Calculated properties

BaHfTe2 (P63/mmc), (10-12) surface / r²SCAN+rVV10 / work function: 2.75 eV
MnTa3O6 (P6322), (0001) surface / r2SCAN / work function: 3.66 eV
cubic Al2PtNi (1 1 0) surface (Fm-3m), spin-paired calculation / r²SCAN+rVV10 / work function: 4.88 eV
MoB2 (P63/mmc), (10-10) surface / r2SCAN / work function: 4.39 eV
tetragonal Cr3B2 (2 2 1) surface (P4/mbm) / r2SCAN / work function: 4.48 eV
monoclinic NbTe2Se2 (0 1 0) surface (C2/c) / r²SCAN+rVV10 / work function: 4.00 eV
LaRhO3 (Pnma), (100) surface / PBEsol / work function: 4.19 eV
hexagonal Zr3BiN2 (0001) surface (P63/mmc) / r2SCAN / work function: 4.66 eV
hexagonal PbPt (20-21) surface (P63/mmc) / r2SCAN / work function: 4.24 eV
LaCoGa (C2/m), (001) surface / r2SCAN / work function: 2.46 eV
Os3Ir (Pmmn), (010) surface / r2SCAN / work function: 5.44 eV
orthorhombic Pt2NiV (0 0 1) surface (Pmmn), spin-paired calculation / r2SCAN / work function: 5.22 eV
tetragonal Ga4Ni (1 0 3) surface (I4/mmm), spin-paired calculation / r2SCAN / work function: 4.37 eV
2Ha-tantalum diselenide (0001) surface / r²SCAN+D4 / work function: 5.47 eV; vs measured: TaSe2 (P63/mmc): work function = 5.5 eV (film, 4 layers, in-situ ultraviolet photoemission)
monoclinic Pd5Ti2 (5 1 -1) surface (C2/c) / r2SCAN / work function: 4.49 eV
KMg2V4Si8O24 (C2/m), (001) surface / r2SCAN / work function: 4.98 eV
ScRu3Be2Al6 (P6/mmm), (10-11) surface / r2SCAN / work function: 3.89 eV
tetragonal AuCu4Sc3 (1 1 3) surface (P4/mmm) / r2SCAN / work function: 3.10 eV
rhombohedral In2Hf3C2 (0001) surface (R-3m) / r2SCAN / work function: 4.14 eV
Sc5Se2S6 (P4332), (211) surface / r²SCAN+rVV10 / work function: 6.42 eV
orthorhombic WTiBC (1 1 1) surface (Cmcm) / r2SCAN / work function: 4.33 eV
CsCl-type BeRh (3 1 0) surface / r2SCAN / work function: 4.45 eV
ThCo (P63/mmc), (20-21) surface, no spin / r²SCAN+rVV10 / work function: 3.14 eV
Zr2Ge (I4/mcm), (101) surface / r2SCAN / work function: 3.36 eV